When PbZrO$_3$ [Imma, #74] is calculated with HSE06 hybrid DFT, the volume is 14.1 Å³/atom. As measured, PbZrO3 (Pbam) has a volume of 14.25 Å³/atom (300 K, diffraction).
We ran DFT-LDA on CdAgCl$_3$ [P$\bar{3}$1m, #162] and found that its electron effective mass is 0.29 m_e.
When MnHgSeTe [P3m1, #156] is calculated with r²SCAN+rVV10 (remark: not the ground state; doubtful: it includes the strain energy of another functional's geometry), the formation energy is -0.42 eV/atom.
We ran rVV10 on hexagonal GeSb4Te7 [P-3m1] (+0.8% uniaxial strain along [1-100]) and found that its lowest optical phonon at the zone centre (negative if imaginary) is -26.45 cm⁻¹.
When Hf$_3$VN$_4$ [P$\bar{6}$m2, #187] is calculated with HSE12s, the density of states within about 0.2 eV of the Fermi level is 0.394 states/eV per atom.
When HfSc$_3$Pd$_2$Au$_6$ [I4mm, #107] is calculated with vdW-DF-cx (remark: doubtful: it includes the strain energy of another functional's geometry), the energy of mixing from Sc2PdAu3 and Hf2PdAu3 in the P4mm structure is -0.883 meV/atom.
When B19 VPt (+3% [001] uniaxial strain) is calculated with r2SCAN meta-GGA (remark: without LO-TO splitting), the highest zone-center phonon is 236 cm-1.
When ordered Mg$_{0.25}$Cd$_{0.25}$Zn$_{0.5}$Te$_{0.25}$S$_{0.75}$ [Cm, #8] is calculated with DFT (PBEsol), the longitudinal speed of sound in a polycrystal is 4.512 km/s, the transverse speed of sound in a polycrystal is 2.231 km/s and the elastic Debye temperature is 260.5 K.
When K$_2$FeGeTe$_4$ [I$\bar{4}$2m, #121] (+1% [001] uniaxial strain) is calculated with DFT (PBEsol), the lowest optical phonon at the zone centre (negative if imaginary) is 43.58 cm⁻¹.
We ran HSE06 hybrid DFT on Cd5SeTe4 [R3m] (-2% biaxial strain in the (0001) plane) and found that its theoretical band gap is 1.19 eV. When unstrained Cd5SeTe4 (alloy, F-43m) is measured, the band gap is 1.43 eV (photoluminescence).
When Cs$_2$CuPbF$_6$ [Fm$\bar{3}$m, #225] (in the unit cell of Cs$_2$AgPbF$_6$) is calculated with r2SCAN meta-GGA (remark: doubtful: the result may have an error that comes from the set-up or the analysis), the lowest optical phonon at the zone centre (negative if imaginary) is -1047 cm⁻¹.
When PtAg$_3$ [P6$_3$/mmc, #194] is calculated with r2SCAN meta-GGA, the density of states within about 0.2 eV of the Fermi level is 0.269 states/eV per atom.
When Ba$_3$SiO [Imma, #74] is calculated with r2SCAN meta-GGA, the bulk modulus is 42 GPa.
We ran LMBJ on Cs2CaS2 [Ibam] (on the lattice of Cs2CaSe2) and found that its theoretical band gap is 4.21 eV.
When Ga$_2$Al$_2$BN$_5$ [Imm2, #44] is calculated with MACE-MPA-0 (machine-learned potential), the elastic Debye temperature is 708.7 K.
When LuBiO$_4$ [P2/c, #13] is calculated with AM05, the volume is 12.7 Å³/atom.
We ran HSE06 hybrid DFT on W2V4C5Si [P3m1] (remark: doubtful: it includes the strain energy of another functional's geometry) and found that its formation energy is -0.18 eV/atom.
We ran r2SCAN meta-GGA on ordered GaP$_{0.2}$As$_{0.8}$ [I$\bar{4}$m2, #119] and found that its lattice constant a is 3.979 Å, its lattice constant c is 28.07 Å, its density is 5.075 g/cm³ and its mean distance to the nearest neighbour is 2.429 Å.
We ran DFT-LDA on rock-salt TiC (+2% [111] uniaxial strain) and found that its volume is 9.7 Å³/atom. When unstrained TiC (Fm-3m) is measured, the volume is 10.13 Å³/atom (diffraction).
When monoclinic ZrMo$_2$O$_8$ [C2/c, #15] (-2% [100] uniaxial strain) is calculated with GW (G0W0@r²SCAN), the theoretical smallest direct gap is 4.716 eV.
We ran SevenNet-l3i5 (machine-learned potential) on In$_4$NP$_2$Sb [P$\bar{4}$m2, #115] and found that its shear modulus (Hill average) is 23.60 GPa, its Young's modulus (Hill average) is 62.77 GPa, its elastic constant C11 is 97.35 GPa, its elastic constant C12 is 41.02 GPa, its elastic constant C13 is 50.09 GPa and its elastic constant C33 is 77.31 GPa.
We ran HISS+SOC on SrNiSi [P4/nmm, #129] and found that its theoretical band gap is 0.00 eV.
When wurtzite CdTe (at p = 2 GPa) is calculated with HSEsol, the theoretical smallest direct gap is 1.695 eV. Experiment gives CdTe (P63mc) a band gap of 1.47 eV (film, UV-Vis absorption).
We ran DFT (PBEsol) on TiNbPd$_2$ [P4/mmm, #123] and found that its lowest optical phonon at the zone centre (negative if imaginary) is 114.3 cm⁻¹.
When InAl3P3Bi [P3m1] (at 1.5 GPa) is calculated with r2SCAN meta-GGA, the lowest optical phonon at the zone centre (negative if imaginary) is 39.01 cm⁻¹.
We ran MS-PBEl on Mg$_2$Hf$_3$Cu [P4/mmm, #123] (remark: doubtful: it includes the strain energy of another functional's geometry) and found that its formation energy is 0.11 eV/atom.
We ran DFT (PBEsol) on ordered Hf$_{0.25}$Zr$_{0.75}$VGe [I4mm, #107] and found that its longitudinal speed of sound in a polycrystal is 5.805 km/s, its transverse speed of sound in a polycrystal is 3.161 km/s and its elastic Debye temperature is 413.7 K.
We ran BEEF-vdW on RbHS [Cmcm] (at 3 GPa, started as Ama2) and found that its volume is 22.9 Å³/atom.
When AuInAt4 [I-4] is calculated with DFT (PBEsol), the elastic constant C13 is 8.70 GPa, the elastic constant C33 is 16.70 GPa, the elastic constant C44 is 8.16 GPa, the Poisson's ratio (Hill average) is 0.268, the longitudinal speed of sound in a polycrystal is 1.509 km/s and the transverse speed of sound in a polycrystal is 0.850 km/s.
When half-Heusler MgAuSn is calculated with DFT (PBEsol), the density of states within about 0.2 eV of the Fermi level is 0.342 states/eV per atom and the mean Fermi velocity is 10.06 10⁵ m/s.
When L10 NiFe [P4/mmm] (-1.5% uniaxial strain along [100]) is calculated with WC (remark: doubtful), the mean Fermi velocity is 4.429 10⁵ m/s.
When Pt$_2$Au [I4/mmm, #139] is calculated with rSCAN, the density of states within about 0.2 eV of the Fermi level is 1.188 states/eV per atom and the mean Fermi velocity is 3.720 10⁵ m/s.